{"formula": "IrNi₈", "sg": "#139", "xc": "SevenNet-l3i5 (machine-learned potential)", "volume [Å³/atom]": 11}
{"formula": "Cu₉In₂Ge", "sg": "#123", "case": "ε_biax = +2% in the (110) plane", "xc": "r2SCAN+SOC", "volume [Å³/atom]": 14}
{"formula": "V5MoC4", "sg": "P4/m", "xc": "GFN1-xTB (tight binding)", "volume [Å³/atom]": 9}
{"formula": "ordered W₀.₅Mo₀.₅Se₂", "sg": "#187", "case": "ordered, space group P-6m2, 50% unlike pairs", "xc": "rev-vdW-DF2", "volume [Å³/atom]": 21}
{"formula": "RbNa₂Bi", "sg": "#59", "xc": "MACE-MPA-0 (machine-learned potential)", "volume [Å³/atom]": 38}
{"formula": "ZrInAl₂", "sg": "#123", "xc": "HSE06", "volume [Å³/atom]": 19}
{"formula": "CsNa₂Sb", "sg": "#225", "xc": "LDA", "volume [Å³/atom]": 30}
{"formula": "Nb₂VC", "sg": "#194", "xc": "r2SCAN", "volume [Å³/atom]": 14}
{"formula": "MoPt₄", "sg": "#87", "case": "ε_biax = +1.2% in the (001) plane", "xc": "r2SCAN", "volume [Å³/atom]": 15}
{"formula": "Nb₃W₆Ta₂Mo", "sg": "#71", "case": "pressure: 1.5 GPa", "xc": "PBEsol", "volume [Å³/atom]": 16}
{"formula": "ScAgGa", "sg": "#189", "xc": "PBEsol", "volume [Å³/atom]": 18}
{"formula": "Tl₄MnSnF₁₂", "sg": "#166", "case": "pressure: 8 GPa", "xc": "SevenNet-0 (machine-learned potential)", "volume [Å³/atom]": 14}
{"formula": "Au₃NbSe₃Te", "sg": "#160", "xc": "HSE06", "volume [Å³/atom]": 29}
{"formula": "InGaO₃", "sg": "#169", "xc": "r2SCAN", "volume [Å³/atom]": 16, "expt.": "InGaO3 (P63/mmc): volume 11.42 Å³/atom (diffraction)"}
{"formula": "zinc blende Si₀.₅Ge₀.₅", "sg": "#216", "xc": "OFR2", "volume [Å³/atom]": 21}
{"formula": "aluminium nitride", "sg": "#194", "xc": "r2SCAN+rVV10", "volume [Å³/atom]": 15, "expt.": "AlN (P63mc): volume 10.43 Å³/atom (diffraction)"}